According to DFT-PBEsol, BaFCl (P4/nmm) (-1% biaxial strain in the (100) plane) has a frequency of the lowest Γ-point optical mode (negative values denote imaginary frequencies) of 81.10 1/cm, a direction-averaged optical dielectric constant of 3.092 and a zero-frequency electronic refractive index (directional average) of 1.758. In the lab, unstrained BaFCl (tetragonal, P4/nmm) shows a refractive index of 1.64 (at 589 nm).
According to DFT-r2SCAN, La$_{2}$ScFeO$_{6}$ (R$\bar{3}$) (at 10 GPa) (remark: doubtful: the run may have ended in a false, metastable or unconverged electronic or spin state) has a change in cell volume of -9.455 %.
According to GW (G0W0 from PBE), rock-salt NaBr (Fm-3m) (-0.75% biaxial strain in the (111) plane) has a calculated E$_{g}$ of 6.49 eV. In experiments on unstrained NaBr (Fm-3m), the band gap is 7.1 eV.
According to PW91, rhombohedral KNbO$_{3}$ has an atomic volume of 13.3 Å³ per atom. In the lab, KNbO3 (P4mm) shows a volume of 12.98 Å³/atom (diffraction).
At the DFT-r2SCAN level, NbTi2Si2Ge (P2/m) (+3% biaxial strain in the (001) plane) shows a density of electronic states g(E) within roughly 0.2 eV on either side of the Fermi level of 0.456 states/eV per atom, a strain energy of 17.94 meV/atom and an avg. in-plane stress (+ = tension) of 6.391 GPa.
According to PET-MAD-S 1.6 (machine-learned potential), GePbCSn (Pmm2) (remark: doubtful: it relaxed to a cell whose proportions differ from the given one's by over 8%) has an enthalpy of formation of 0.77 eV atom⁻¹.
At the DFT-r2SCAN level, Re3B (Cmcm) shows a lattice parameter along the a axis of 2.900 Å, a lattice constant b of 9.352 Å, a c-axis lattice parameter of 7.282 Å, a volumetric mass density of 19.15 g/cm3 and a mean NN distance of 2.230 Å. When it is measured, a = 2.89, b = 9.313, c = 7.258 Å (diffraction, on the paper's own axes) and the density is 19.36 g/cm³ (orthorhombic, theoretical density from lattice).
At the PET-MAD-S 1.6 (machine-learned potential) level, VC (P6$_{3}$/mmc) (started as wurtzite) shows an enthalpy of formation of -0.53 eV atom⁻¹. In experiments on VC (NaCl type, Fm-3m), the formation enthalpy is -100.9 kJ/mol.
According to WC, 6H-SiC (P6$_{3}$mc) (+1% uniaxial strain along [11-20]) has a reciprocal of the direction-averaged inverse hole effective mass of 0.637 m_e. Measurements on unstrained SiC (6H, P63mc) find a hole mass of 1 m_e.
At the DFT-PBEsol level, wurtzite InN (at 4.5 GPa) (remark: without LO-TO splitting) shows a highest-frequency Γ mode without LO–TO splitting of 586 1/cm. Measurements on InN (F-43m) find a highest zone-centre phonon of 457 cm⁻¹ (film, Raman scattering).
At the DFT (LDA) level, Zr$_{2}$TiVSi$_{4}$ (Pmm2) shows an atomic volume of 15.6 Å³ per atom.
According to EAM (force field), Fe$_{3}$Co$_{2}$Pd$_{2}$ (R3m) (-1.2% uniaxial strain along [0001]) has an atomic volume of 12.5 Å³ per atom.
At the RPBE level, GaSc$_{2}$N$_{3}$ (P3m1) shows an atomic volume of 14.1 Å³ per atom.
According to DFT-PBE, high-temperature tetragonal NbPO$_{5}$ (+6.75% shear strain between [001] and [100]) has a mean NN distance of 1.603 Å, a minimum first-shell distance around O of 1.540 Å and a distance from oxygen to the furthest atom in its first coordination sphere of 1.759 Å.
According to MACE-MPA-0 (machine-learned potential), SrHfMn$_{2}$Ga$_{10}$ (Pmmm) (+2.4% biaxial strain in the (001) plane) has an atomic volume of 18.9 Å³ per atom.
According to DFT-PBE, tetragonal ZrO$_{2}$ (-3.6% biaxial strain in the (110) plane, other dimensions held) (remark: without LO-TO splitting) has a highest-frequency Γ mode without LO–TO splitting of 683 1/cm. When unstrained ZrO2 (tetragonal, P42/nmc) is measured, the highest zone-centre phonon is 648 cm⁻¹ (powder, Raman spectroscopy).
According to SCAN, a sheet of W$_{2}$SSe$_{3}$ (+3% uniaxial strain in its plane, at right angles to a shortest lattice vector) has an electron band mass of 0.29 m_e.
According to PBE+D3(BJ), InGa$_{2}$P$_{2}$As (Imm2) (remark: doubtful: it includes the strain energy of another functional's geometry) has an enthalpy of formation of -0.28 eV atom⁻¹.
According to DFT (LDA), Mn$_{6}$AlSnC$_{2}$ (P4/mmm) has an atomic volume of 10.8 Å³ per atom.
At the SevenNet-l3i5 (machine-learned potential) level, ScGaAlN3 (Cmcm) shows an isotropic shear modulus μ (Hill approximation) of 123.5 GPa, a VRH Young's modulus of 311.4 GPa, a highest phonon frequency at q = 0 for the cell used in the calculation of 707.3 1/cm and an E − E(I4mm ordering) of -11.18 meV/atom.
According to DFT-PBEsol, face-centered cubic Cu has an atomic volume of 11.3 Å³ per atom. Experiment gives it a volume of 11.81 Å³/atom (diffraction).
At the MACE-MPA-0 (machine-learned potential) level, CoPtAl$_{5}$ (Cm) shows an enthalpy of formation of -0.37 eV atom⁻¹.
According to DFT-PBEsol, LuNbO$_{4}$ (P$\bar{4}$m2) (remark: without LO-TO splitting) has a highest-frequency Γ mode without LO–TO splitting of 656 1/cm.
According to PBE+D3, beta-Ge$_{3}$N$_{4}$ has a calculated lowest direct band-gap energy E$_{dir}$ of 2.196 eV.